Computed values

Formula; Space group; System; Method; Remark; Result; measured
Ta2Mo intermetallic; I4/mmm, no. 139; neutral Mo vacancy, supercell size: 27 atoms; rev-vdW-DF2; -; mean density of states in a window of roughly ±0.4 eV centred on EF 0.897 states/eV per atom; -
hafnium tin sulfide HfSnS4; P21/m, no. 11; sheet, layer number N = 1; HSE06+D3; -; valence band maximum below the vacuum level 7.2 eV; -
barium platinum arsenide Ba2Pt8As; Cm, no. 8; K on the Ba site, sublattice concentration 1/6; r²SCAN; -; mean density of states in a window of roughly ±0.4 eV centred on EF 0.491 states/eV per atom; -
Ga3Al2N2P3; I-4m2, no. 119; -; HSE06; -; "calculated max. energy gap near EF 0.737 eV; calculated E_LUMO − E_HOMO 0.737 eV"; -
SrPdRhGe2; I-4m2; neutral Ge-on-Pd antisite, 25-atom cell; HSE06; -; mean density of states in a window of roughly ±0.4 eV centred on EF 0.421 states/eV per atom; -
Ir3Zn7; P-1; Ni substituting for Zn (site 4 of 4), 1 in 21; PBEsol; -; mean density of states in a window of roughly ±0.4 eV centred on EF 0.347 states/eV per atom; -
InGaTe2; -; sheet; vdW-DF-cx; doubtful; electron affinity χ 4.0 eV; -
FeCo6Ga3; P21/m; -; PBEsol; -; "mean density of states in a window of roughly ±0.4 eV centred on EF 0.851 states/eV per atom; spin polarization near EF -41.56 %; Voigt–Reuss–Hill shear modulus 76.76 GPa; E_Hill 204.4 GPa; maximum spin magnetic moment on a single atom 2.762 μB; Poisson's ratio νH in the Hill approximation 0.332"; -
Ca5Ge3O11; P-1, no. 2; Ga on the Ge site (site 2 of 3), sublattice concentration 1/6; r²SCAN; -; "net spin magnetic moment per cell 1 μB; maximum spin magnetic moment on a single atom 0.548 μB"; -
hafnium zirconium molybdenum carbide HfZr3MoC5; R3m, no. 160; F on the C site (site 3 of 5), sublattice concentration 1/15; r2SCAN+D3(BJ); doubtful: it includes the strain energy of another functional's geometry; substitution energy -3.5 eV; -
skippenite (Bi2Se2Te); -; -; OFR2; -; "calculated max. energy gap near EF 0.833 eV; calculated E_LUMO − E_HOMO 0.833 eV"; Bi2Se2Te (alloy, R-3m): band gap = 0.25 eV (ARPES at 10-80 K)
cadmium manganese niobium oxide Cd2MnNbO6; C2, no. 5; -; HSE06; not the ground state; volume 12 A^3/atom; -